At the optB86b-vdW level, Heusler Ru2MnSi shows a volume of 13 Å³/atom. According to BEEF-vdW, TmPO4 in I41/amd (remark: 4f levels left out) has a computed band gap of 6.1 eV. In experiments on TlBr (Pm-3m), a = 3.97 Å (CsCl type, 298 K). At the optB88-vdW level, CsCl-type TlBr in Pm-3m shows a lattice constant a of 3.994 Å. As measured, ScCl3 (R-3) has a volume of 26.11 Å³/atom (293 K, diffraction). At the MS2 level, ScCl3 in R-3 shows a volume of 28 Å³/atom. As measured, BiI3 (R-3) has a = 7.498, c = 20.68 Å (BiI3 type, rhombohedral, hexagonal axes). At the HSE06+D3 level, rhombohedral BiI3 in R-3 shows a lattice constant a of 7.411 Å and a lattice constant c of 20.302 Å. In experiments on CdSnP2 (I-42d), the formation enthalpy is -89.8 kJ/mol, or -0.233 eV/atom. According to r2SCAN+rVV10, corrected for spin-orbit coupling, CdSnP2 chalcopyrite has a formation energy of -0.2 eV/atom. Measurements on TiSi (Pnma) find a = 6.55, b = 3.64, c = 4.99 Å (published cell of synthetic TiSi, on the paper's own axes). According to r2SCAN-L, FeB-type TiSi in Pnma has a lattice constant a of 6.518 Å, a lattice constant b of 3.632 Å and a lattice constant c of 4.980 Å. Experimentally, ScAg (Pm-3m) has a = 3.412 Å (CsCl type, 298 K). According to r2SCAN+D4, B2 ScAg in Pm-3m has a lattice constant a of 3.403 Å.